[PBEsol] tetragonal Na2Zn2CSe (space group P4mm, no. 99) (remark: doubtful): average high-frequency dielectric constant = 9.147, orientationally averaged refractive index in the long-wavelength limit = 3.024
[r2SCAN] trigonal AlB2N3 (space group P3m1, no. 156): average high-frequency dielectric constant = 4.639, orientationally averaged refractive index in the long-wavelength limit = 2.154, Δn (ne − no) = 0.025
[PBEsol] fluorite cadmium(II) fluoride: average high-frequency dielectric constant = 2.901, orientationally averaged refractive index in the long-wavelength limit = 1.703, Δn (ne − no) = 0.000; vs experiment: electronic permittivity = 2.4, refractive index = 1.56 (at 589 nm, 298 K)
[LDA] GaP (space group R-3m), at 4 GPa (remark: doubtful): average high-frequency dielectric constant = 12.22, orientationally averaged refractive index in the long-wavelength limit = 3.496; vs experiment: GaP (F-43m) at ambient pressure: electronic permittivity = 9.075 (single crystal), refractive index = 3.02
[PBEsol] cubic Mg3CTe (space group Pm-3m, no. 221), +0.8% biaxial strain in the (001) plane (remark: doubtful): average high-frequency dielectric constant = 12.10
[PBE+D4] cuprous bromide-IV (space group P4/nmm, no. 129), +0.75% biaxial strain in the (001) plane (remark: doubtful: the cell may not be fully relaxed): average high-frequency dielectric constant = 5.487, orientationally averaged refractive index in the long-wavelength limit = 2.342; vs experiment: unstrained CuBr (F-43m): electronic permittivity = 4.4; unstrained CuBr (cubic, F-43m): refractive index = 2.12
[r2SCAN+D3(BJ)] trigonal ordered AlP0.5As0.5 (space group P3m1, no. 156), +3% uniaxial strain along [0001], other dimensions held: average high-frequency dielectric constant = 7.795
[PBEsol] HfSiC2 (space group P63mc) (remark: doubtful): average high-frequency dielectric constant = 12.19, orientationally averaged refractive index in the long-wavelength limit = 3.491
[PBE] rock-salt ZnO (space group Fm-3m): average high-frequency dielectric constant = 5.540; vs experiment: ZnO (wurtzite, P63mc): electronic permittivity = 3.7 (298 K)
[PBEsol] triclinic TeSe5 (space group P1, no. 1), -3% uniaxial strain along [001], other dimensions held (remark: doubtful): average high-frequency dielectric constant = 34.87, orientationally averaged refractive index in the long-wavelength limit = 5.905
[PBE] BaAlSiH (space group P3m1), +1% biaxial strain in the (0001) plane, other dimensions held (remark: doubtful): average high-frequency dielectric constant = 14.39, orientationally averaged refractive index in the long-wavelength limit = 3.793
[PBEsol] YSc2InN4 (space group I4/mmm) (remark: doubtful): average high-frequency dielectric constant = 10.41
[PBEsol] caesium silver indium chloride double perovskite (remark: doubtful): average high-frequency dielectric constant = 3.993, orientationally averaged refractive index in the long-wavelength limit = 1.998
[PBE] TiSiO4 (space group Cmmm), -0.75% uniaxial strain along [100] (remark: doubtful): average high-frequency dielectric constant = 5.737
[PBE] cubic sodium iodide (NaI) (space group Fm-3m, no. 225): average high-frequency dielectric constant = 3.329, orientationally averaged refractive index in the long-wavelength limit = 1.825, Δn (ne − no) = 0.000; vs experiment: electronic permittivity = 2.91 (NaCl type), refractive index = 1.7745 (at 589 nm, 298 K)
[PBEsol] PbFCl-type zirconium oxide sulfide, +2% uniaxial strain along [110] (remark: doubtful): average high-frequency dielectric constant = 10.49, orientationally averaged refractive index in the long-wavelength limit = 3.239